According to HSE12s, orthorhombic ordered ScSb0.2P0.8 (space group Immm) (constrained to the Y5SbP4 lattice) has a density of states within about 0.2 eV of the Fermi level of 0.073 states/eV per atom.

According to LDA, Au3In (space group Pmm2) has a density of states within about 0.2 eV of the Fermi level of 0.285 states/eV per atom and a mean Fermi velocity of 11.46 10⁵ m/s.

According to HSE06, A15 V3Rh (remark: doubtful: the average over energy may be far from the value at the Fermi level itself, and can even change the other way) has a density of states within about 0.2 eV of the Fermi level of 0.359 states/eV per atom.

At the HSE06 level, HfZr2Cu (space group P4/mmm) (+1.6% biaxial strain in the (001) plane) shows a density of states within about 0.2 eV of the Fermi level of 0.677 states/eV per atom, a mean Fermi velocity of 3.156 10⁵ m/s, an energy relative to the unstrained cell of 4.956 meV/atom and a mean in-plane stress, positive in tension of 2.157 GPa.

At the TASK level, cubic Y6InBiO2 (space group Fm-3m) (+0.5% strain applied along the [110] axis) shows a density of states within about 0.2 eV of the Fermi level of 0.849 states/eV per atom.

At the rSCAN level, cubic NbNiCuIn (space group F-43m) (constrained to the HfNiCuIn lattice) shows a density of states within about 0.2 eV of the Fermi level of 0.548 states/eV per atom, a mean Fermi velocity of 3.730 10⁵ m/s and a largest spin moment on one atom of 0.000 μB.

At the AM05 level, CaAuZn2Sn (space group I4mm) shows a density of states within about 0.2 eV of the Fermi level of 0.426 states/eV per atom.

At the r2SCAN level, cubic KBaTi2O6 (space group Fm-3m) (remark: doubtful) shows a density of states within about 0.2 eV of the Fermi level of 0.301 states/eV per atom.

At the r2SCAN+D3(BJ) level, Zr2SiAsTe2 (space group P-4m2) (+0.75% biaxial strain in the (001) plane) shows a density of states within about 0.2 eV of the Fermi level of 0.226 states/eV per atom, an energy relative to the unstrained cell of 1.436 meV/atom and a mean in-plane stress, positive in tension of 1.326 GPa.

At the SG4 level, orthorhombic AgAl3 (space group Pmmm) shows a density of states within about 0.2 eV of the Fermi level of 0.325 states/eV per atom, a Drude plasma energy (mean over directions) of 9.378 eV and a resistivity times mean free path, ρλ (mean over directions) of 7.509 10⁻¹⁶ Ω m².

At the PBEsol level, hexagonal WMoTiC3 (space group P-6) shows a density of states within about 0.2 eV of the Fermi level of 0.708 states/eV per atom, a shear modulus (Hill average) of 179.7 GPa, a Young's modulus (Hill average) of 454.2 GPa, an elastic constant C11 of 523.9 GPa, an elastic constant C12 of 202.7 GPa and an elastic constant C13 of 165.4 GPa.

At the rVV10 level, trigonal diphosphorus triselenide (space group P-3m1) (constrained to the As2Se3 lattice) shows a density of states within about 0.2 eV of the Fermi level of 0.124 states/eV per atom.

According to LDA, orthorhombic zirconium monogermanide (space group Cmcm) has a density of states within about 0.2 eV of the Fermi level of 0.319 states/eV per atom and a mean Fermi velocity of 4.406 10⁵ m/s.

In experiments on unstrained Mn3Si (Fm-3m), the ordered moment is 1.72 μB (single crystal, for Mn, single-crystal neutron diffraction). According to HSE06, Mn3Si (space group Pm-3m) (on the lattice of Mn3Ge) has a density of states within about 0.2 eV of the Fermi level of 0.556 states/eV per atom, a spin polarisation near the Fermi level of -49.72 % and a largest spin moment on one atom of 4.333 μB.

According to HSE06, HfZrTiTe6 (space group P3m1) has a density of states within about 0.2 eV of the Fermi level of 0.204 states/eV per atom.

According to HISS+SOC, epsilon-tantalum(III) nitride (space group P-62m) ((0001)-plane biaxial strain: +0.8%) has a density of states within about 0.2 eV of the Fermi level of 0.062 states/eV per atom, an energy relative to the unstrained cell of 3.472 meV/atom and a mean in-plane stress, positive in tension of 6.189 GPa.